paraelectric hexagonal YMnO3 (space group P63/mmc, hexagonal) by r2SCAN meta-GGA → calculated band gap 0.80 eV; vs experiment: YMnO3 (P63cm): optical gap = 1.35 eV (powder, absorption edge)
LaRhTe (space group P63/mmc, hexagonal) by r2SCANh → density 8.38 g/cm³, energy above competing phases -10 meV/atom
Nb3Fe8Al (space group P3m1, trigonal) by r2SCAN meta-GGA → energy of formation -0.07 eV/atom
Ni2HfSb (space group P63/mmc) by a learned potential, quasi-harmonic to first order, on a structure that the potential relaxed and DFT didn't → mean linear thermal expansion at 300 K by a learned potential 10.9 10⁻⁶/K, mean linear thermal expansion from 300 to 1000 K by a learned potential 11.3 10⁻⁶/K, mean Grüneisen parameter at 300 K by a learned potential 2.06, thermal pressure coefficient at 300 K by a learned potential 5.22 MPa/K, thermal expansion along a at 300 K by a learned potential 9.2 10⁻⁶/K, thermal expansion along b at 300 K by a learned potential 9.2 10⁻⁶/K
HfV3O9 (space group Cc, monoclinic) by HSE06 hybrid DFT (remark: the magnetic order is undecided) → largest atomic moment 0.66 μB, magnetisation 0.05 T, lead of parallel spins over the best other order 0.0 meV per magnetic atom
2H-SiC (space group P63mc) by HSE06 hybrid DFT → calculated band gap 3.15 eV; vs experiment: band gap = 3.2 eV (2H)
RbSrBr3 (space group Cmcm) by AFQMC on cohesion (with the RPA's size correction) → cohesive energy by AFQMC 3.631 eV per atom, share of the cohesive energy that comes from correlation 23 %
HfAsTe (space group Immm, orthorhombic) by r2SCAN+rVV10 → bulk modulus 93 GPa
Ba2AgInO4 (space group P4/mmm, tetragonal), (101) slab by r2SCAN meta-GGA (remark: may be polar) → surface energy 0.84 J/m2
V5Mn4Os (space group P4/mmm) by r2SCAN meta-GGA → shear modulus 92 GPa, Young's modulus 216 GPa
Ca3Al3SbSi2O14 (space group P321) by r2SCAN meta-GGA → volume 11.9 Å³/atom
HfTa2C3 (space group Immm, orthorhombic) by r2SCAN meta-GGA → energy of formation -0.85 eV/atom
thortveitite-type Mg2As2O7 (space group C2/m) by AFQMC on cohesion (with the RPA's size correction) → cohesive energy by AFQMC 4.71 eV per atom, share of the cohesive energy that comes from correlation 43 %
CaIn2SnN4 (space group I-42m, tetragonal) by r2SCAN meta-GGA → density 5.75 g/cm³, energy above competing phases 63 meV/atom, cohesive energy 3.96 eV/atom
Hf3SiC (space group Cmcm), (011) surface by r2SCAN meta-GGA → work function 3.80 eV
AcAg2Bi2 (space group P4/nmm, tetragonal) by r2SCAN+rVV10 → density 10.21 g/cm³, cohesive energy 3.44 eV/atom, states at Fermi level 0.224 per eV per atom